Simulation summary

CSi$_{2}$O$_{6}$ in C2, neutral oxygen vacancy ($\mathrm{V_{O}}$) (site 3 of 3), 36-atom cell, from the pure elements; MACE-MPA-0+D3(BJ) (machine-learned potential); E$_{f}$ 5.3 eV
HfZr$_{2}$S$_{6}$ in P$\bar{3}$m1; GGA-PBEsol; E$_{form}$ -1.4 eV atom⁻¹
In2Ga2P3As in Pmm2, neutral In-on-As antisite, 32-atom cell; GGA-PBEsol; mean outward relaxation of the nearest neighbours around the defect 0.076 Å; displacement d$_{max}$ of the most displaced host atom 0.342 Å
GaTaC$_{2}$ in R3m; rSCAN; calculated widest band gap in the vicinity of the Fermi level 0.762 eV; calculated ε(lowest unoccupied) − ε(highest occupied) 0.762 eV
Ag$_{2}$In$_{5}$ in C2/m, (100) surface plane, 10.0 Å film; GGA-PBEsol (remark: doubtful: the cells may differ in a second way, such as a distortion that only some of them made, so their differences needn't come from the stated change); specific surface energy 0.5 J m⁻²
TaP in I41md, (110) surface, 3.5 Å film; PET-OMAD-S (machine-learned potential); specific surface energy 2.5 J m⁻²
Ga$_{2}$AlAs$_{3}$ in P3m1, (11$\bar{2}$0) surface plane, 4.1 Å film; PET-MAD-S 1.6 (machine-learned potential); specific surface energy 0.6 J m⁻²
Fe2PtPd in P4/mmm; GGA-PBE; lowest ω$_{opt}$(Γ) (< 0 if imaginary) 84.21 cm^-1
GaIn$_{3}$N$_{4}$ in P$\bar{4}$3m, zinc replacing gallium ($\mathrm{Zn_{Ga}}$), 1 in 4; PBEsol+D3 (remark: doubtful: it includes the strain energy of another functional's geometry); substitution energy 2.0 eV
Zn$_{2}$NCl in P3m1, sheet, 1 layer; PBE+D3(BJ) (remark: doubtful); ionization energy 4.0 eV
Pt$_{2}$Pd$_{2}$AlZn$_{3}$ in Fmm2; SevenNet-0 (machine-learned potential) (remark: doubtful: it relaxed to a cell whose proportions differ from the given one's by over 8%); mean atomic volume 15 Å³ per atom
LaMn2Ge2 in I4/mmm, (101) surface, 7.6 Å film; MACE-MPA-0 (machine-learned potential); specific surface energy 1.2 J m⁻²
CuAgGa$_{2}$Se$_{4}$ in I$\bar{4}$, palladium replacing copper ($\mathrm{Pd_{Cu}}$), 1 in 4; optB86b-vdW; M$_{tot}$ per cell 0.997 μB; maximum local spin moment 0.415 μB
HfSi5N8 in Pm, Ce substituting for Si (site 5 of 5), 1 in 15; GGA-PBE; calculated widest band gap in the vicinity of the Fermi level 1.505 eV; calculated ε(lowest unoccupied) − ε(highest occupied) 1.505 eV
LiInTe$_{2}$ in P3m1, (11$\bar{2}$0) surface plane, 9.0 Å film; GGA-PBEsol; ionization energy 5.5 eV
rock-salt SrS in Fm$\bar{3}$m; PET-OMAD-S+D3(BJ) (machine-learned potential); longitudinal wave velocity of the polycrystalline aggregate 5.154 km/s; aggregate shear-wave velocity V$_{S}$ 2.984 km/s; Debye temperature from elastic constants 334.6 K
InAs, (110) film, about 13 Å thick, with Sb for the outermost As; r²SCAN; calculated min. direct gap 0.657 eV
BiFe$_{2}$AlO$_{6}$ in R3, lead replacing bismuth ($\mathrm{Pb_{Bi}}$), 1 in 4; GGA-PBEsol; M$_{tot}$ per cell 3 μB; maximum local spin moment 3.644 μB
InAlPSb in P3m1, Mg substituting for In, 25% Mg; GGA-PBEsol; density of states within about 0.4 eV of the Fermi energy 0.151 states/eV per atom
Cd$_{5}$STe$_{4}$ in Cm; GGA-PBE; lattice parameter along the a axis 7.944 Å; b 4.586 Å; unit cell dimension c 18.90 Å
PtSn4-type IrSn$_{4}$, (110) surface plane, 8.4 Å film; GGA-PBE; density of states within about 0.2 eV of the Fermi energy 0.475 states/eV per atom
SnSiO$_{4}$ in P$\bar{4}$2$_{1}$m, (100) surface plane, 8.9 Å film; HSE06@PBE; calculated VBM–CBM gap 3.7 eV
In3NP2 in P3m1, (11-20) surface, 3.9 Å film; HSE; calculated min. direct gap 2.583 eV
RuIr in P4/mmm, (110) surface plane, 7.6 Å film; r²SCAN (remark: doubtful: it includes the strain energy of another functional's geometry); specific surface energy 3.3 J m⁻²
HfZrO$_{4}$ in P2$_{1}$/m, (010) surface plane, 7.2 Å film; SevenNet-0 (machine-learned potential); specific surface energy 0.9 J m⁻²
AuAlAsBr in Cc; HSE03; calculated widest band gap in the vicinity of the Fermi level 1.942 eV; calculated ε(lowest unoccupied) − ε(highest occupied) 1.942 eV
Ta$_{4}$VC$_{5}$ in R$\bar{3}$m, molybdenum replacing tantalum ($\mathrm{Mo_{Ta}}$) (site 2 of 2), 1 in 16; GGA-PBEsol (remark: doubtful: the cells may differ in a second way, such as a distortion that only some of them made, so their differences needn't come from the stated change); density of states within about 0.4 eV of the Fermi energy 0.349 states/eV per atom
CrMnAlSb in P2$_{1}$, (001) surface plane, 9.9 Å film; optB88-vdW; vacuum work function 4.2 eV
TiAl2 in Cmmm, (010) surface, 6.1 Å film; GGA-PBE; mean NN distance 2.741 Å; vertical distance between the film's topmost and bottommost nuclei 4.227 Å; min. internuclear distance 2.695 Å
LaSi$_{2}$NbO$_{8}$ in I$\bar{4}$m2, (100) surface plane, 10.3 Å film; GGA-PBEsol; specific surface energy 0.4 J m⁻²
Sn2GeSe6 in C2/m; SevenNet-0+D3(BJ) (machine-learned potential); mean atomic volume 25 Å³ per atom
cubic BAs in F$\bar{4}$3m, phosphorus replacing arsenic ($\mathrm{P_{As}}$), 1 in 27; optB88-vdW; calculated widest band gap in the vicinity of the Fermi level 1.268 eV; calculated ε(lowest unoccupied) − ε(highest occupied) 1.268 eV; vs observed: undoped BAs (cubic (zinc blende), F-43m): band gap = 1.82 eV (single crystal, 300 K, UV-visible absorption)